{"formula": "Re2S2SeTe", "case": "free-standing 2D crystal", "xc": "r²SCAN", "computed electronic band gap [eV]": 0.00}
{"formula": "Mg4Zn3O7", "sg": "R3m", "case": "+0.5% biaxial strain in the (0001) plane", "xc": "GGA-PBEsol", "computed electronic band gap [eV]": 2.27}
{"formula": "NaYF4 (sodium yttrium fluoride)", "sg": "R-3m", "xc": "HSE", "computed electronic band gap [eV]": 8.84}
{"formula": "Li-Ir compound LiIr", "sg": "P-6m2", "xc": "GGA-PBE", "computed electronic band gap [eV]": 0.00}
{"formula": "ZnWO4", "sg": "P2/c", "case": "+0.5% biaxial strain in the (001) plane", "xc": "HSE06@PBE", "computed electronic band gap [eV]": 4.66}
{"formula": "GeSi5C6", "sg": "P3m1", "case": "-3% uniaxial strain along [11-20]", "xc": "HSE06@PBE", "computed electronic band gap [eV]": 2.23}
{"formula": "WMo3Se2Te6", "sg": "P3m1", "xc": "HSE", "computed electronic band gap [eV]": 0.63}
{"formula": "La2TaNbO8 (lanthanum tantalum niobium oxide)", "sg": "P2", "case": "uniaxially strained by +1% along [001], zero transverse strain", "xc": "PBE0", "computed electronic band gap [eV]": 5.82}
{"formula": "TiVO4 (titanium vanadium oxide)", "sg": "Pc", "xc": "PW91", "computed electronic band gap [eV]": 0.00}
{"formula": "Ga2PSb", "sg": "P-4m2", "case": "biaxially strained by +3% in the (001) plane, cell otherwise fixed", "xc": "HSEsol", "computed electronic band gap [eV]": 0.64}
{"formula": "GaBNP", "sg": "P3m1", "xc": "DFT-LDA", "computed electronic band gap [eV]": 0.44}
{"formula": "SnGeO2", "sg": "I4mm", "xc": "HSE", "computed electronic band gap [eV]": 0.91}
{"formula": "Pd2Se3S", "sg": "P21", "xc": "DFT-LDA", "computed electronic band gap [eV]": 0.00}
{"formula": "baddeleyite-type HfO2", "case": "biaxial ε∥ = +2.4%, (001) plane", "measured": "unstrained HfO2 (P21/c): band gap 5.9 eV", "xc": "HSE06@PBE", "computed electronic band gap [eV]": 5.83}
{"formula": "SnSi3 (tin silicide)", "sg": "P-4m2", "case": "uniaxially strained by +2.25% along [110], zero transverse strain", "xc": "GW (G₀W₀@PBE)", "computed electronic band gap [eV]": 0.60}
{"formula": "SnPtS4 (tin platinum sulfide)", "sg": "P2/m", "case": "under 4 GPa", "xc": "HSE06@PBE", "computed electronic band gap [eV]": 0.72}